Within PBE, Na5LiS6 (Amm2) is found to have a theoretical bandgap of 0.7 eV.

HfTi3Si4 (Pm) ((001) in-plane biaxial strain of +2%, no out-of-plane cell relaxation) was studied in r²SCAN, where its theoretical bandgap equals 0.0 eV.

Mo4STe7 (P3m1) ([1-100], [11-20] shear strain component = +1.5%) was studied in LDA, where its theoretical bandgap equals 0.0 eV.

Sc2AlN3 (P-3m1) was studied in HSEsol, where its theoretical bandgap equals 1.3 eV.

Within rSCAN, Ga2Al3Sb5 (Imm2) (-1.5% biaxial strain in the (100) plane) is found to have a theoretical bandgap of 1.0 eV.

Cs2AgAuCl6 (Fm-3m) was studied in HSEsol, where its theoretical bandgap equals 0.0 eV.

Within LDA, ZrTi3O8 (P3m1) is found to have a theoretical bandgap of 3.3 eV.

Within optB88-vdW, Ni2Sb2S3Se3 (R3) is found to have a theoretical bandgap of 0.0 eV.

BiIn3SeTe5 (Cm) was studied in LDA, where its theoretical bandgap equals 0.0 eV.

Within PBE, Sb2Al2P3As (Amm2) (on the lattice of Ga2Al2P3As) is found to have a theoretical bandgap of 0.0 eV.

Within LAK, Co3RhAl4 (Im-3m) (-2.25% biaxial strain in the (110) plane) is found to have a theoretical bandgap of 0.0 eV.

Within revPBE, ZrWC2 (P-6m2) (ε_biax = -1% in the (0001) plane) is found to have a theoretical bandgap of 0.0 eV.

SnGa2O4 (Ama2) was studied in HSE06@PBE, where its theoretical bandgap equals 4.1 eV.

Within PBEsol, GeSi2N4 (P2_1/m) (ε = +2% along [010], all other strain components zero) is found to have a theoretical bandgap of 3.4 eV.

SrH2 (Fm-3m) was studied in revPBE, where its theoretical bandgap equals 1.1 eV.

Within r²SCAN, anatase-type SnO2 (I4_1/amd) ((100) in-plane biaxial strain of -4.5%, no out-of-plane cell relaxation) is found to have a theoretical bandgap of 3.1 eV. Experimentally, unstrained SnO2 (P42/mnm) has a band gap of 3.6 eV (300 K, optical).

Fe4AsP (P4mm) was studied in revPBE, where its theoretical bandgap equals 0.0 eV.

Within LDA, CuZn2GaSe4 (R3m) (ε_biax = +2% in the (0001) plane) is found to have a theoretical bandgap of 0.0 eV.

InGaPAs (P-4m2) was studied in HSE06@PBE, where its theoretical bandgap equals 0.9 eV.

Within PBEsol, AgNiAsCl (R3m) (ε_biax = +1.6% in the (0001) plane) is found to have a theoretical bandgap of 0.0 eV.

Within GFN1-xTB (tight binding), GeSi3 (Cmcm) (+4.5% uniaxial strain along [001], other dimensions held) is found to have a theoretical bandgap of 0.2 eV.

Within PBEsol, Ti3MoN2 (Imm2) (ε_biax = -3% in the (100) plane) is found to have a theoretical bandgap of 0.0 eV.

Within LDA, GaB2As2Sb (P3m1) is found to have a theoretical bandgap of 0.2 eV.

Within PBEsol, PbO (P4_2/mmc) is found to have a theoretical bandgap of 0.0 eV. In experiments on PbO (tetragonal, P4/nmm), the band gap is 1.9 eV (indirect).